Within WC, BiSSbTe$_2$ (space group R3m, rhombohedral) is found to have a hole eff. mass (directional harmonic avg.) of 0.175 mₑ.

Mo$_3$S$_4$Se$_4$Ta (space group P3m1, trigonal) (ε$_{biax}$ = +2% in the (0001) plane) was studied in GFN1-xTB (tight binding) (remark: doubtful: it relaxed to a cell whose proportions differ from the given one's by over 8%), where its electronic DOS in a window of about ±0.4 eV centered on the Fermi energy equals 0.282 states/eV per atom, its strain energy equals 8.042 meV atom⁻¹ and its average in-plane stress (tensile positive) equals 3.278 GPa.

Within PBEsol, GePtZr (space group F$\bar{4}$3m, cubic) is found to have a CBM effective mass of 1.08 mₑ.

As measured, OZn (P63mc) has a volume of 11.90 Å³/atom (293 K, diffraction). OZn was studied in PBE+U, where its volume per atom equals 11.7 Å³/atom.